Computed values

Experimentally, C6H10O3 (P32) has a volume of 8.81 Å³/atom (180 K, diffraction). Calculations on C6H10O3 in P3_2, #145 with r2SCAN+rVV10 yield a mean atomic volume of 8.2 Å^3/atom. Calculations on PuO(OH) in P2_1/m, #11 with r²SCAN yield a mean atomic volume of 12.4 Å^3/atom. With r2SCAN+rVV10, we obtain for Tl3La2ScS6 in C2/m, #12 a mean atomic volume of 26.8 Å^3/atom. With r²SCAN, we obtain for Lu(IO3)3 in P2_1/c, #14 a mean atomic volume of 15.2 Å^3/atom. Calculations on Mn2CoAu in P4/mmm, #123 with r²SCAN yield a mean atomic volume of 14.2 Å^3/atom. Calculations on C6H8Cl8N4Pt in Pnnm with r2SCAN+rVV10 yield a mean atomic volume of 14.6 Å^3/atom. Calculations on Y2ZnGa in Fm-3m, #225 with r²SCAN yield a mean atomic volume of 22.6 Å^3/atom. With r²SCAN, we obtain for Nb4CS5 in C2/m, #12 a mean atomic volume of 17.4 Å^3/atom. With r²SCAN, we obtain for Ca2Ag4Ga3Sn in P-4m2, #115 a mean atomic volume of 21.5 Å^3/atom. With r²SCAN, we obtain for Cu2PdAsSe4 in I-4, #82 a mean atomic volume of 22.1 Å^3/atom. Calculations on LaAu4Sb in F-43m, #216 with r²SCAN yield a mean atomic volume of 21.8 Å^3/atom. Calculations on K3Ce2InS6 in C2/m, #12 with r2SCAN+rVV10 yield a mean atomic volume of 26.6 Å^3/atom. Calculations on AgIn2Po3I in Cm, #8 with r2SCAN+rVV10 yield a mean atomic volume of 38.2 Å^3/atom. Calculations on Rh5Sn in Cmmm, #65 with r²SCAN yield a mean atomic volume of 14.6 Å^3/atom. Calculations on NiIrCuGe in F-43m with r²SCAN yield a mean atomic volume of 12.5 Å^3/atom. With r2SCAN+U, we obtain for Sr3Fe2PtO9 in P-3m1 a mean atomic volume of 12.0 Å^3/atom. With r²SCAN, we obtain for CaAg2Al5 in Immm a mean atomic volume of 19.1 Å^3/atom. With r²SCAN, we obtain for Nb6InSi in Pm-3 a mean atomic volume of 17.6 Å^3/atom. Calculations on FrLiCdS2 in I-4m2, #119 with r2SCAN+rVV10 yield a mean atomic volume of 25.9 Å^3/atom. Calculations on LaAg2Sn2 in C2/m, #12 with r²SCAN yield a mean atomic volume of 24.6 Å^3/atom. With r²SCAN, we obtain for NiPd4Ag in P4/mmm a mean atomic volume of 14.6 Å^3/atom. Calculations on Sc6Rh5Si in Cmmm, #65 with r²SCAN yield a mean atomic volume of 16.8 Å^3/atom. With r²SCAN, we obtain for Zr2Be17 in R-3m a mean atomic volume of 9.4 Å^3/atom. Calculations on Fe8RhS8 in Fmmm, #69 with r²SCAN yield a mean atomic volume of 16.5 Å^3/atom. Calculations on IrNb15S32 in P1, #1 with r2SCAN+rVV10 yield a mean atomic volume of 19.7 Å^3/atom. Calculations on LiZnRhF6 in P4_2nm, #102 with r²SCAN yield a mean atomic volume of 11.2 Å^3/atom. Calculations on CaCo2GeN in Cmcm, #63 with r²SCAN yield a mean atomic volume of 13.5 Å^3/atom. Calculations on FeRh4Cu in P4/mmm, #123 with r²SCAN yield a mean atomic volume of 13.2 Å^3/atom. With r²SCAN, we obtain for HfNiRhZn in I-4m2, #119 a mean atomic volume of 14.4 Å^3/atom. With r²SCAN, we obtain for Cs2PbPuO6 in C2/m, #12 a mean atomic volume of 17.7 Å^3/atom. Calculations on KMoF4 in P-1 with r2SCAN+U yield a mean atomic volume of 16.2 Å^3/atom. With r2SCAN+rVV10, we obtain for AmCdBi2 in I4/mmm, #139 a mean atomic volume of 28.4 Å^3/atom.